zinc-blende AlAs in F-43m / DFT-PBE / volume per atom 24 A^3/atom [experiment: volume 22.67 Å³/atom (diffraction)]
Sc$_{2}$InN$_{3}$ in I4/mmm / DFT-PBE / volume per atom 12 A^3/atom